DFT results

DFT (LDA) run on AlB3P4 (Pmm2) finished: volume = 17 Å³ per atom
optB88-vdW run on TaMoS₄ (P-6m2), +1% biaxial strain in the (0001) plane finished: density of states within about 0.2 eV of the Fermi level = 0.419 states/eV per atom, energy relative to the unstrained cell = 2.950 meV/atom, mean in-plane stress, positive in tension = 2.474 GPa
PET-OMat-S (machine-learned potential) run on Mg2WGeO6 (R3) (remark: without LO-TO splitting) finished: highest zone-center phonon frequency = 747 cm⁻¹
GFN1-xTB (tight binding) run on InGa₅As₆ (P3m1), -3% uniaxial strain along [0001], other dimensions held finished: energy relative to the unstrained cell = 8.437 meV/atom, uniaxial stress, positive in tension = -3.655 GPa
DFT (LDA) run on CuSnO₃ (copper metastannate) (R-3) finished: formation energy = -1.4 eV per atom
r2SCAN+D3(BJ)-ATM run on TiVO4 (I-4m2), started as I-4m2 finished: density of states within about 0.2 eV of the Fermi level = 0.549 states/eV per atom, spin polarisation near the Fermi level = 99.99 %, largest spin moment on one atom = 0.860 μB
SCAN run on CsCl-type MnRh finished: spin polarisation near the Fermi level = 72.09 %, largest spin moment on one atom = 3.703 μB [observed: MnRh (tetragonal CuAu (L1_0) type, P4/mmm): ordered moment = 2.3 μB (for Mn, 77 K, neutron diffraction)]
MACE-MPA-0 (machine-learned potential) run on B2 MnZn (Pm-3m), +0.8% biaxial strain in the (001) plane finished: volume = 14 Å³ per atom [observed: unstrained MnZn (Pm-3m): volume = 14.47 Å³/atom (diffraction)]